First-principles data

At the r2SCAN level, Cr₄GeS₈ in F4̄3m (lattice fixed to that of V₄GeS₈) shows a largest spin moment on one atom of 2.940 μB.

According to PBE+U, GaVSr₂O₅ in Ima2 has a largest spin moment on one atom of 1.850 μB.

At the PBEsol level, silver chromium disulfide (AgCrS₂) in C2/m shows a largest spin moment on one atom of 2.592 μB. Experimentally, AgCrS2 (R3m) has an ordered moment of 2.66 μB (for Cr, at 1.5 K, by neutron diffraction, on a powder).

According to rev-vdW-DF2, CdCl2-type nickelous chloride has a largest spin moment on one atom of 1.422 μB. In experiments on it, the ordered moment is 2.11 μB (CdCl2 type, for Ni).

According to SCAN, FeCl3 in Pm-3m has a largest spin moment on one atom of 3.800 μB. In the lab, FeCl3 (R-3) shows an ordered moment of 4.3 μB (for Fe, 4.2 K, neutron diffraction).

At the PBE0 level, FeAu₂ScO₄ in C2/m (ε_biax = -1% in the (001) plane) shows a largest spin moment on one atom of 4.202 μB.

At the PBE level, a two-dimensional (2D) nanosheet of cobaltous chloride (CoCl₂) (uniaxial strain of +2% in the sheet plane, transverse to the shortest primitive vector) shows a largest spin moment on one atom of 2.468 μB, an energy relative to the unstrained cell of 1.065 meV/atom and a uniaxial stress, positive in tension of 0.625 N/m.

At the r2SCAN level, GaTlCo₄Fe₂ in R3̄m shows a largest spin moment on one atom of 3.023 μB.